DFT results

1. SnGeSe2 (space group R-3m), -0.75% uniaxial strain along [1-100]: PBE lattice constant c 20.43 Å, density 5.773 g/cm³, mean distance to the nearest neighbour 2.891 Å, shortest distance from Sn to its first shell of neighbours 2.998 Å, longest distance from Sn to its first shell of neighbours 3.002 Å, mean transverse strain 0.210 %
2. LiFeF$_4$ (space group No. 141), 5 GPa: PBE (remark: not the ground state) lattice constant a 6.260 Å, lattice constant c 6.626 Å, density 3.550 g/cm³, mean distance to the nearest neighbour 1.815 Å, shortest distance from F to its first shell of neighbours 1.797 Å, longest distance from F to its first shell of neighbours 1.902 Å
3. Ti5CN4 (space group I4/m), +1.6% biaxial strain in the (001) plane: r²SCAN strain normal to the (001) plane -0.787 %
4. ScGaAl$_2$O$_6$ (space group No. 146): PBEsol (remark: doubtful) hole mass (harmonic mean over directions) 1.087 m_e
5. ZnTe, -1% (110) biaxial strain: PBE lowest optical phonon at the zone centre (negative if imaginary) 170.0 cm⁻¹
6. Pb$_3$Sb (space group No. 47): PBEsol (remark: doubtful) mean Fermi velocity 7.586 10⁵ m/s
7. Rh: GFN1-xTB (tight binding) shear modulus (Hill average) 88.99 GPa, Young's modulus (Hill average) 231.6 GPa, elastic constant C11 302.7 GPa, elastic constant C12 139.5 GPa, elastic constant C44 94.29 GPa, Poisson's ratio (Hill average) 0.301 [experimental value: shear modulus 150 GPa (fcc, 293 K), Young's modulus 379 GPa (fcc), C11 412.6 GPa (single crystal, 300 K), C12 194 GPa (fcc, 300 K), C44 184 GPa (single crystal), Poisson's ratio 0.26 (fcc, 298 K, annealed)]
8. In$_2$BAs$_3$ (space group No. 156), +2% (0001) biaxial strain: PBE volume 25.0 Å³ per atom